crystal	space group	case	expt.	method	remark	result
Sr2MgAl3	Cm	-	-	MACE-MPA-0 (machine-learned potential)	-	Debye temperature (elastic) 305.6 K
Rb3Al2GaBi3H3	R3	+1% axial strain in the [1-100] direction	-	HSE06	without LO-TO splitting	top zone-centre optical mode 1605 cm⁻¹
AgBiF4	I41/amd	-	-	PBEsol+D3	-	average volume per atom 15.0 Å³/atom
ScAlO3	P21/m	-	ScAlO3 (Pnma): volume 9.30 Å³/atom (293 K, diffraction)	r²SCAN+D3(BJ)-ATM	-	average volume per atom 11.8 Å³/atom
HfTaNbC3	P4mm	-	-	PET-OMat-S (machine-learned potential)	-	G_Hill 174.2 GPa; Young's modulus (Voigt–Reuss–Hill average) 431.2 GPa; elastic stiffness c11 501.0 GPa; elastic stiffness c12 200.9 GPa; elastic stiffness c13 119.4 GPa; elastic stiffness c33 585.1 GPa
GaNbO4	I-4	-1% axial strain in the [110] direction	unstrained GaNbO4 (C2): volume 12.59 Å³/atom (diffraction)	PBEsol	-	average volume per atom 24.9 Å³/atom
MoWS6	P4/n	-	-	HSE06	without LO-TO splitting	top zone-centre optical mode 588 cm⁻¹
elpasolite-type Cs2NaAlF6	-	biaxially strained by +2% in the (001) plane, cell otherwise fixed	-	PET-OMat-S (machine-learned potential)	-	ΔE vs. the undeformed cell 3.000 meV per atom; direction-averaged in-plane stress σip (positive for tension) 1.363 GPa
CuPbSeTe	Pmn21	-	-	rVV10	-	average volume per atom 29.1 Å³/atom
K2NaLiS2	P-4m2	-	-	r2SCAN	-	ΔEf -1.34 eV per atom
AlTaO4	I41md	-	-	LDA	doubtful: it includes the strain energy of another functional's geometry	ΔEf -3.27 eV per atom
ordered Ga0.2Al0.8N	Imm2	uniaxial ε_[100] = +1%, ε⊥ = 0	-	r²SCANh	-	calculated band gap 4.48 eV
CsRb2RhF6	R-3	-	-	PBEsol	-	bulk modulus K 30 GPa
GaAl3BP5	R3m	using the GaAl3BAs5 cell parameters	-	r2SCAN	-	mean nearest-neighbor separation 2.324 angstrom; P-site bond distance averaged over the first neighbor shell 2.390 angstrom
CdZrZnSn	Pmmm	-	-	r2SCAN	-	average volume per atom 19.8 Å³/atom
C2GeSi2	R-3m	-	-	HSE06	doubtful: it includes the strain energy of another functional's geometry	ΔEf 0.94 eV per atom
Pb5SSe2Te2	R3m	-	-	PBEsol	-	average volume per atom 29.7 Å³/atom
Ag2Zn2AlGaTe6	P1	-	-	PBEsol	-	bulk modulus K 49 GPa
LiCuSc2Se4	I-42m	-	-	OFR2	-	calculated min. direct gap 1.657 eV
PrInSe2	Amm2	-	-	PET-OMat-S (machine-learned potential)	without LO-TO splitting	top zone-centre optical mode 188 cm⁻¹
ScHf3Zr2	P-62m	-	-	r2SCAN	-	calculated band gap 0.00 eV
In	I4/mmm	+1.6% uniaxial strain along [110], other dimensions held	-	HISS	-	density of states N(E) averaged over approximately EF ± 0.2 eV 0.361 states/eV per atom; average vF 18.57 10⁵ m/s
W8Hg	I4/mmm	+1.2% axial strain in the [001] direction	-	CHGNet 0.3.0 (machine-learned potential)	-	ΔE vs. the undeformed cell 0.863 meV per atom; applied uniaxial stress (σ > 0 for tension) 1.293 GPa
NbAg4	I4/m	-	-	PBEsol	-	bulk modulus K 142 GPa
ordered Ga0.5Al0.5As	Pmm2	-	-	PBEsol	-	lowest zone-center optical phonon frequency (negative if imaginary) 58.81 cm⁻¹
CeZrPd2Sb2	C2/m	-1.5% axial strain in the [11-20] direction	-	SevenNet-l3i5 (machine-learned potential)	-	highest Γ-point phonon frequency of the simulation cell 179.3 cm⁻¹; ΔE vs. the undeformed cell 1.476 meV per atom; applied uniaxial stress (σ > 0 for tension) -1.404 GPa
A15 V3Au	-	(001) biaxial strain, ε = -1.2%	unstrained V3Au (A15, Pm-3n): band gap 0 eV (a metal, no gap)	HSE06	-	calculated band gap 0.00 eV
HfRuIrAl	F-43m	-	-	HSEsol	-	calculated band gap 0.65 eV
SrPdNi4	P-6m2	-	-	PBEsol	-	lowest zone-center optical phonon frequency (negative if imaginary) 81.68 cm⁻¹
Mn3FeAg2Al6	I4mm	-	-	PBEsol	-	ΔEf -0.21 eV per atom
ZrAgIn	P63/mmc	-	-	SevenNet-l3i5 (machine-learned potential)	without LO-TO splitting	top zone-centre optical mode 208 cm⁻¹
Ca2RuGaN	P4/mmm	-	-	PBEsol	-	elastic stiffness c33 380.2 GPa; elastic stiffness c44 53.53 GPa; νH 0.258; polycrystalline longitudinal sound velocity 5.670 km s⁻¹; speed of sound (shear waves, polycrystal) 3.239 km s⁻¹; Debye temperature (elastic) 407.8 K